Calculated properties

## ScYAlN3 (P3m1)
MACE-MPA-0+D3(BJ) (machine-learned potential) results
bulk modulus B: 193 GPa

## tantalum dioxyfluoride (P4/mmm)
GW (G₀W₀@PBE) results
computed energy gap: 2.91 eV
measured: TaO2F (perovskite-type with empty A site, Pm-3m): band gap = 4.1 eV (powder, diffuse reflectance)

## ordered NiSi0.5Ge0.5 (P4/mmm)
LDA results
electronic density of states near the Fermi level (within about 0.2 eV): 0.430 states/eV per atom

## Li2Ni3SbO8 (R-3m), under biaxial strain of +4.5% in the (0001) plane
MACE-MPA-0 (machine-learned potential) results
strain-induced change in total energy: 27.01 meV atom⁻¹
mean in-plane stress (negative in compression): 8.737 GPa

## TiWIr2 (P4/mmm)
PBE results
remark: doubtful: it includes the strain energy of another functional's geometry
formation energy per atom: -0.52 eV atom⁻¹

## BiSbSe3 (R3m)
rev-vdW-DF2 results
remark: without LO-TO splitting
top zone-centre optical mode: 189 cm⁻¹

## Sn8S7Se (Fmm2), on the lattice of Pb8S7Se
rev-vdW-DF2 results
average distance from each atom to its closest neighbor: 2.616 Å
mean distance between the tin site and the 5 closest atoms: 2.928 Å

## InSbSTe2, 2D form
PBE results
remark: doubtful
EA: 4.81 eV

## In2GaAlO6 (P-6m2)
HSE06 results
computed smallest direct gap: 3.535 eV

## HfTa2CN2 (P3m1)
PBEsol results
electronic density of states near the Fermi level (within about 0.2 eV): 0.364 states/eV per atom

## beta-zirconium
PET-MAD-S 1.6 (machine-learned potential) results
elastic stiffness coefficient c11: 55.32 GPa
elastic stiffness coefficient c12: 81.16 GPa
elastic stiffness coefficient c44: 32.16 GPa

## η-AuSn4 (Ccce)
revPBE+D3(BJ) results
remark: doubtful
electronic density of states near the Fermi level (within about 0.2 eV): 0.426 states/eV per atom

## C14 Be2Fe (P6_3/mmc)
PBEsol results
electronic density of states near the Fermi level (within about 0.4 eV): 0.393 states/eV per atom
spin polarization near EF: -11.34 %
highest spin magnetic moment among all atomic sites: 1.824 μ_B

## Li2TaNbS6 (R-3), -1.5% strain applied along the [0001] axis
PBEsol results
computed energy gap: 0.00 eV

## anatase-type ZrO2 (I41/amd)
RPBE results
bulk modulus B: 164 GPa
measured: ZrO2 (ZrO2 type, 7-coordinated, P21/c): bulk modulus = 210 GPa

## GaAl2As3 (Imm2), at 1.5 GPa
PBEsol results
distance from arsenic to the furthest atom in its first coordination sphere: 2.444 Å
volume strain εV: -1.983 %

## 1T-hafnium disulfide
GW (G₀W₀@PBE) results
computed smallest direct gap: 2.689 eV

## manganese titanate-II, under biaxial strain of +3% in the (0001) plane
MACE-MPA-0 (machine-learned potential) results
strain-induced change in total energy: 20.68 meV atom⁻¹
mean in-plane stress (negative in compression): 9.405 GPa

## MgGa2GeN4 (Pmm2), under biaxial strain of +2% in the (001) plane
HSE06@PBE results
computed smallest direct gap: 2.351 eV

## strontium nitride chloride (R-3m)
PBE results
ρ: 3.954 g/cm3
average distance from each atom to its closest neighbor: 2.764 Å
a: 3.915 Å
lattice constant c: 21.33 Å
mean distance between the strontium site and the 3 closest atoms: 2.633 Å
measured: a = 3.889, c = 20.898 Å (diffraction)

## CsCl-type tin antimonide (Pm-3m)
vdW-DF-cx results
average volume per atom: 26.7 A^3/atom
measured: SnSb (Fm-3m): volume = 28.79 Å³/atom (diffraction)

## Mn2Te3 (R-3c), -1.6% biaxial strain in the (0001) plane
r²SCAN results
computed energy gap: 0.00 eV

## CuPt-ordered GaAs0.5Sb0.5, under biaxial strain of -2.25% in the (0001) plane
PBEsol results
strain-induced change in total energy: 11.54 meV atom⁻¹
mean in-plane stress (negative in compression): -3.215 GPa

## willemite-II Si3N4 (I-43d)
r²SCAN results
mean clamped-ion dielectric constant: 4.386
zero-frequency electronic refractive index (directional average): 2.094
ne − no: 0.000
measured: Si3N4 (amorphous): electronic permittivity = 4.2, refractive index = 2.05 (infrared)

## NbWO4 (Cmmm), under biaxial strain of -1.6% in the (100) plane
PBE results
electronic density of states near the Fermi level (within about 0.2 eV): 0.485 states/eV per atom
strain-induced change in total energy: 11.60 meV atom⁻¹
mean in-plane stress (negative in compression): -10.68 GPa

## Ag2HN (R3m)
PBE results
electronic density of states near the Fermi level (within about 0.2 eV): 0.200 states/eV per atom
Fermi velocity averaged over the Fermi surface: 2.040 10⁵ m/s

## sodium hydroxide (R3m)
PBEsol results
a: 3.747 Å
lattice constant c: 7.393 Å
ρ: 2.216 g/cm3
average distance from each atom to its closest neighbor: 1.391 Å
minimum first-shell distance around Na: 2.227 Å
distance from sodium to the furthest atom in its first coordination sphere: 2.369 Å
measured: NaOH (Cmcm): density = 2.03 g/cm³

## TaSi5C6 (P3m1)
PET-OMat-S (machine-learned potential) results
average volume per atom: 11.1 A^3/atom

## SnSi7 (P21/m), -0.8% uniaxial strain along [001]
MACE-MPA-0 (machine-learned potential) results
average volume per atom: 22.0 A^3/atom

## RhCo2 (P-6m2), +1% strain applied along the [0001] axis
MACE-MPA-0 (machine-learned potential) results
strain-induced change in total energy: 1.303 meV atom⁻¹
tension-positive uniaxial stress: 3.370 GPa

## Nb4CN2 (I4/mmm), under biaxial strain of +1.5% in the (001) plane
LAK results
electronic density of states near the Fermi level (within about 0.2 eV): 0.444 states/eV per atom

## Ca3BN2Br3 (R32)
PET-MAD-S 1.6 (machine-learned potential) results
bulk modulus B: 21 GPa